Calculated properties

Crystal	Space group	System	Method	Remark	Volume [Å³ per atom]	measured
Ca2CdCuGa6	C222	-	vdW-DF3-opt2	-	19.4	-
AlGaNAs	P3m1, trigonal	-	TM	-	16.4	-
OsGaCl6	R-3m	-	r2SCAN+rVV10	not the ground state	30.6	-
Cu2Te2Se	R-3m, rhombohedral	-	DFT-PBEsol	-	21.3	-
Hg2Cd2SSe2Te	C2, monoclinic	-	DFT-PBEsol	-	28.9	-
Bi2In2NiAg	F222, orthorhombic	-	DFT-r2SCAN	-	22.6	-
Y4GaInN6	Cm, monoclinic	-	DFT-PBEsol	-	15.6	-
GaAu	I4_1/amd, tetragonal	-	PET-OMAD-S (machine-learned potential)	-	16.7	GaAu (Pnma): volume 17.14 Å³/atom (diffraction)
NbTiN2	Pmm2, orthorhombic	-	PET-MAD-S 1.6 (machine-learned potential)	-	10.2	-
La2Co8AlGa	Immm	-	SevenNet-l3i5 (machine-learned potential)	doubtful: it relaxed to a cell whose proportions differ from the given one's by over 8%	14.9	-
W2SeS2Te	P1, triclinic	-	rVV10	doubtful: it relaxed to a cell whose proportions differ from the given one's by over 8%	21.4	-
zinc-blende SiGe	-	under biaxial strain of +1% in the (110) plane	SevenNet-0 (machine-learned potential)	-	22.1	-
KRb2Cl3	P-3m1, trigonal	-	DFT-HSE06	-	35.2	-
zinc-blende BP	F-43m	-	PET-OMAD-S (machine-learned potential)	-	11.5	volume 11.68 Å³/atom (diffraction)
LiSO3F	C2/m, monoclinic	-	rVV10	-	12.7	volume 13.50 Å³/atom (diffraction)
TaMo2TiSi4	Pmm2, orthorhombic	-1.5% axial strain in the [010] direction	DFT-HSE06	-	14.6	-
Ca2NH	P-3m1, trigonal	-	DFT (LDA)	-	15.2	Ca2NH (Fd-3m): volume 16.28 Å³/atom (293 K, diffraction)
Ga7AlAs7Bi	R3m	-	GFN1-xTB (tight binding)	-	25.3	-
HfS3	P21/m	-	rVV10	-	21.0	-
GaGe2Sb	I-42d	at 4.5 GPa	MACE-MPA-0 (machine-learned potential)	-	24.7	-
InSnF5	Immm	-0.75% biaxial strain in the (001) plane	r2SCAN+SOC	-	20.3	-
AlMn2Fe2	R-3m, rhombohedral	-	HISS	-	15.2	-
Bi6Ag3PtNi2	R-3, rhombohedral	under biaxial strain of +1% in the (0001) plane	DFT-PBEsol	-	22.8	-
Ti3ZrN2S2	P3m1, trigonal	-	r2SCAN-L	-	12.9	-